First-principles data

L12 ScPt3 by r2SCAN meta-GGA (remark: without LO-TO splitting) → highest phonon wavenumber at q = 0 (without LO–TO splitting) 227 1/cm
body-centered tetragonal In, biaxially strained by +1% in the (110) plane by GGA-PBEsol → near-Fermi-level density of states (DOS, window half-width ≈ 0.2 eV) 0.433 states/eV per atom, mean Fermi speed 15.34 10⁵ m/s, isotropically averaged Drude plasma energy 10.63 eV, directionally averaged resistivity–mean free path product 7.069 10⁻¹⁶ Ω m², average in-plane normal stress (+ tensile, − compressive) -0.075 GPa [experiment: unstrained In (I4/mmm): plasma energy 10.9 eV (unrestricted Drude plus two-Lorentz fit)]